Compound & Symmetry & System & Functional & Remark & Result & measured \\
\hline
NiFe & P4mm & -0.5% biaxial strain in the (001) plane & DFT-PBE & - & perpendicular strain ε$_⊥$ along the (001) normal 0.516 % & - \\
Mo$_3$S$_4$Se$_2$ & - & 2D sheet, biaxially strained in plane by -0.5% & DFT (r2SCAN) & - & calculated energy band gap 1.73 eV & - \\
CsCdClI$_2$ & Pmmm, #47 & -0.5% (010) biaxial strain & DFT-PBE & - & calculated energy band gap 1.68 eV & - \\
BaCaNb$_2$O$_6$ & P4/mmm, #123 & - & DFT-PBE & - & mean atomic volume 13.5 Å³/atom & - \\
NbMoS$_3$ & P2$_1$/m, #11 & applied [001]–[010] shear of +2.25% & DFT-PBE & - & D(E) averaged from about 0.2 eV below to about 0.2 eV above E$_F$ 0.362 states/eV per atom; E(ε) − E(0) 1.583 meV per atom; tangential stress 1.303 GPa & - \\
SnSi5 & I-4m2 & on the lattice of GeSi5 & DFT-PBEsol & without LO-TO splitting & highest-frequency Γ mode without LO–TO splitting 522 1/cm & - \\
Ta$_3$NbN$_4$ & C2/c, #15 & - & DFT (r2SCAN) & - & mean atomic volume 10.7 Å³/atom & - \\
Ti4H5 & P-42m & +3% biaxial strain in the (001) plane & DFT-PBE & - & calculated energy band gap 0.00 eV & - \\
CsBe$_3$MnF$_9$ & P$\bar{6}$c2, #188 & - & DFT (r2SCAN) & - & maximum local spin moment 4.650 μ_B & - \\
Sc2InAlN4 & R-3m & - & DFT-PBEsol & - & incompressibility 213 GPa & - \\
CrPtS$_4$ & P2/m, #10 & -0.75% axial strain in the [001] direction & DFT-PBE & - & D(E) averaged from about 0.2 eV below to about 0.2 eV above E$_F$ 0.432 states/eV per atom; spin polarization P close to the Fermi level 31.21 %; maximum local spin moment 2.928 μ_B & - \\
K$_2$CoPdF$_6$ & P4/mmm, #123 & cell parameters taken from K$_2$CoNiF$_6$ & DFT (LDA) & doubtful: a missing or small moment may come from starting with too little spin, or none & total magnetic moment per atom 0.24 μB/atom & - \\
B3 AlP & - & +0.8% (001) biaxial strain & DFT-PBE & - & density 2.281 g cm⁻³; average nearest-neighbor distance 2.393 Å; distance from aluminum to the closest atom in its first coordination shell 2.393 Å; longest Al bond length in the first coordination shell 2.393 Å; perpendicular strain ε$_⊥$ along the (001) normal -0.789 % & unstrained AlP (cubic, F-43m): density = 2.4 g/cm³ (300 K) \\
BN & P$\bar{6}$m2, #187 & - & r2SCAN+rVV10 & - & mean atomic volume 8.7 Å³/atom & BN (F-43m): volume = 5.91 Å³/atom (diffraction) \\
inverse perovskite Ti$_3$AlN & - & +3% axial strain in the [110] direction & AM05 & - & calculated energy band gap 0.00 eV & - \\
Ag3Sb & P-6m2 & -2% biaxial strain in the (0001) plane & DFT-PBEsol & - & perpendicular strain ε$_⊥$ along the (0001) normal 1.861 % & - \\
Ca$_4$Ag$_2$PbBi & R$\bar{3}$m, #166 & - & r2SCAN+rVV10 & - & calculated energy band gap 0.00 eV & - \\
TaNbW$_5$Mo & R3m, #160 & +1.6% (0001) biaxial strain, out-of-plane dimension fixed & DFT (r2SCAN) & - & average nearest-neighbor distance 2.738 Å; distance from niobium to the closest atom in its first coordination shell 2.764 Å; longest Nb bond length in the first coordination shell 2.829 Å & - \\
AlB3N4 & P-6m2 & - & GW (G0W0@PBE) & - & calculated minimum direct band gap 4.245 eV & - \\
CsTlFBr & P4mm, #99 & - & PET-MAD-S 1.6 (machine-learned potential) & - & mean atomic volume 36.2 Å³/atom & - \\
PdAuSn$_8$ & C222, #21 & - & vdW-DF-C09 & - & formation energy -0.21 eV per atom & - \\
LaB$_6$ & Pm$\bar{3}$m, #221 & - & AM05 & - & D(E) averaged from about 0.2 eV below to about 0.2 eV above E$_F$ 0.128 states/eV per atom; isotropic shear modulus μ (Hill approximation) 133.7 GPa; aggregate Young's modulus Y (VRH) 321.4 GPa; C$_{11}$ 489.1 GPa; C$_{12}$ 25.45 GPa; C$_{44}$ 90.88 GPa & Young's modulus = 478 GPa (CaB6 type), C11 = 453.3 GPa (single crystal, 300 K, sound velocity), C12 = 18 GPa (single crystal, 200 K, ultrasonic), C44 = 90.1 GPa (single crystal, 300 K, sound velocity) \\
1T-HfS2 & P-3m1 & - & rev-vdW-DF2 & - & mean atomic volume 21.9 Å³/atom & - \\
WMoSe$_2$Te$_2$ & P2$_1$/m, #11 & +0.75% axial strain in the [100] direction & PBE+D3(BJ) & - & unit-cell parameter a 6.305 Å; lattice constant b 3.300 Å; unit cell dimension c 13.21 Å; density 8.488 g cm⁻³; average nearest-neighbor distance 2.611 Å; distance from selenium to the closest atom in its first coordination shell 2.501 Å & - \\
HfWO$_5$ & Pm, #6 & -2% (001) biaxial strain & DFT-PBEsol & - & mean atomic volume 13.2 Å³/atom & - \\
BaPbRu$_2$O$_6$ & Imm2, #44 & - & DFT (r2SCAN) & - & total magnetic moment per atom 0.40 μB/atom & - \\
Sn$_2$S$_3$Se & Pmc2$_1$, #26 & +2% axial strain in the [010] direction & PBE+D3(BJ) & - & longest S bond length in the first coordination shell 2.629 Å; ⟨ε$_⊥$⟩ -0.541 % & - \\
La$_2$Si$_2$O$_7$ & P2$_1$/m, #11 & - & r2SCAN+D3(BJ)-ATM & - & electron effective mass m* 0.86 m₀ & - \\
NaBiSe$_2$ & P4/mmm, #123 & - & PBE+D3 & - & mean atomic volume 26.2 Å³/atom & - \\
Sc$_5$In$_2$N$_7$ & C2/m, #12 & -0.8% (010) biaxial strain & SevenNet-0 (machine-learned potential) & - & E(ε) − E(0) 1.640 meV per atom; average in-plane stress (tensile positive) -2.796 GPa & - \\
VReIr6 & P-6m2 & +1.5% biaxial strain in the (10-10) plane & DFT-PBE & - & unit cell dimension c 4.443 Å; density 19.77 g cm⁻³; average nearest-neighbor distance 2.723 Å; distance from vanadium to the closest atom in its first coordination shell 2.722 Å; longest V bond length in the first coordination shell 2.788 Å; perpendicular strain ε$_⊥$ along the (10$\bar{1}$0) normal -0.933 % & - \\
Ba$_2$ZrTiO$_6$ & Fm$\bar{3}$m, #225 & under 10 GPa & DFT (LDA) & - & calculated energy band gap 2.51 eV & Ba2ZrTiO6 (alloy, Pm-3m) at ambient pressure: band gap = 3.3 eV (diffuse reflectance) \\